compound & symmetry & system & method & remark & V/N [Å³/atom] & measured \\
\hline
alpha-cristobalite germanium dioxide & - & - & HSE06 & - & 15.6 & GeO2 (P42/mnm): volume = 9.23 Å³/atom (diffraction) \\
ZnMgSrF6 & P312 & - & r²SCAN & - & 13.9 & - \\
Cu3Se2 & R32 & - & PBEsol & - & 16.2 & Cu3Se2 (P-421m): volume = 17.54 Å³/atom (diffraction) \\
NiGeO2 & P4/nmm & - & rev-vdW-DF2 & - & 12.7 & - \\
AuCaAs & P-6m2 & - & PBEsol & - & 22.2 & - \\
HgZn2O3 & C2/m & - & r²SCAN & - & 11.6 & - \\
Co2Ti3ZrGe2 & Pm & - & MS-B86bl & - & 15.5 & - \\
wurtzite AlP & P63mc & -0.75% biaxial strain in the (0001) plane & LDA & - & 19.9 & - \\
AgH4WNS4 & I-4 & - & r2SCAN+D3(BJ) & - & 16.5 & - \\
CuRb2Cs3SbAs & R3m & - & HSE06 & - & 40.4 & - \\
MgZn3O4 & Pm & +0.75% uniaxial strain along [001] & rigid-ion Morse (force field) & - & 11.8 & - \\
Fe6AlGaSi4 & P6/mmm & - & rVV10 & - & 13.7 & - \\
AlCu3Ni & I4mm & at a pressure of 5 GPa & PBEsol & - & 11.3 & - \\
InB3N3P & Amm2 & - & vdW-DF3-opt2 & - & 14.5 & - \\
Sn2HfS2Se4 & P3m1 & - & vdW-DF2 & - & 28.0 & - \\
Mg5PdIn2 & I4/mmm & +0.5% biaxial strain in the (001) plane & mBEEF & - & 20.1 & - \\
B2 calcium telluride & - & - & LDA & - & 27.7 & CaTe (Fm-3m): volume = 31.93 Å³/atom (diffraction) \\
InFe2Ti & P4/mmm & - & SevenNet-0 (machine-learned potential) & doubtful: it relaxed to a cell whose proportions differ from the given one's by over 8% & 14.5 & - \\
AlTi5 & Cmmm & +1.6% isotropic strain within the (001) plane & EAM (force field) & - & 17.5 & - \\
RhCu7 & Fm-3m & +1% biaxial strain in the (001) plane & PET-MAD-S 1.6 (machine-learned potential) & - & 11.9 & - \\
C2H7N3O2 & P-1 & at a pressure of 2 GPa & PET-OMAD-S+D3(BJ) (machine-learned potential) & - & 7.0 & C2H7N3O2 (P-1) at ambient pressure: volume = 7.98 Å³/atom (293 K, diffraction) \\
RuFeSc10 & P-1 & - & PBEsol & - & 21.0 & - \\
VCr3MgSe8 & R3m & - & PBEsol & - & 20.8 & - \\
ZnCoFe & P3m1 & - & PET-OMat-S (machine-learned potential) & - & 11.9 & - \\